At the PBEsol level, TiMn₂ Laves phase shows a shear modulus μ of 68 GPa and a Young modulus of 185 GPa. As measured, it has a Young's modulus of 217 GPa (micro-indentation at room temperature). According to r2SCAN, Co₃Ni₃P₂S (space group P6̄2m) has a shear modulus μ of 47 GPa and a Young modulus of 131 GPa. At the r2SCAN level, MgCrS₂ (space group C2/c) shows a shear modulus μ of 47 GPa and a Young modulus of 116 GPa. At the r2SCAN level, Ba₃Sr₂(BO₃)₃Cl (space group C222₁) (spin-restricted) shows a shear modulus μ of 26 GPa and a Young modulus of 69.4 GPa. According to r²SCAN+U, Fe₂AlVO₆ (space group Pna2₁) has a shear modulus μ of 83 GPa and a Young modulus of 218 GPa. At the r²SCAN+U level, weberite-type Ag2NiCrF7 (space group Imma) shows a shear modulus μ of 30 GPa and a Young modulus of 81 GPa. At the r²SCAN+D4 level, As₂Te₃ (space group P6₃) shows a shear modulus μ of 7 GPa and a Young modulus of 18 GPa. According to r2SCAN, K4CdSbP (space group R3m) has a shear modulus μ of 7 GPa and a Young modulus of 18 GPa. According to r2SCAN, Ti₂MoC₃ (space group Pnma) has a shear modulus μ of 211 GPa and a Young modulus of 507 GPa. At the r²SCAN+U level, Li₂Mn₂F₇ (space group P1̄) shows a shear modulus μ of 16 GPa and a Young modulus of 41 GPa. According to r2SCAN, monoclinic Ga₂O₃ has a shear modulus μ of 80 GPa and a Young modulus of 208 GPa. In the lab, it shows a shear modulus of 88 GPa (β, single crystal) and a Young's modulus of 228 GPa (β, Voigt average from measured single-crystal stiffnesses). According to r2SCAN, Fe₂Be₁₃B (space group R3̄m) has a shear modulus μ of 134 GPa and a Young modulus of 309 GPa. At the PBEsol level, NiPdCu₂ (space group P4/mmm) shows a shear modulus μ of 65 GPa and a Young modulus of 176 GPa. According to r2SCAN, Na₂Zn₂O₃ (space group P4₁2₁2) has a shear modulus μ of 35 GPa and a Young modulus of 91 GPa. At the r²SCAN+U level, Li₄Pb₃Ni₃Nb₂O₁₆ (space group C2/m) shows a shear modulus μ of 61 GPa and a Young modulus of 157 GPa. At the r²SCAN+D4 level, Sb (space group R3̄m) shows a shear modulus μ of 14 GPa and a Young modulus of 36 GPa. Measurements on Sb (rhombohedral, R-3m) find a Young's modulus of 78 GPa. Measurements on Sb (trigonal, R-3m) find a shear modulus of 20 GPa.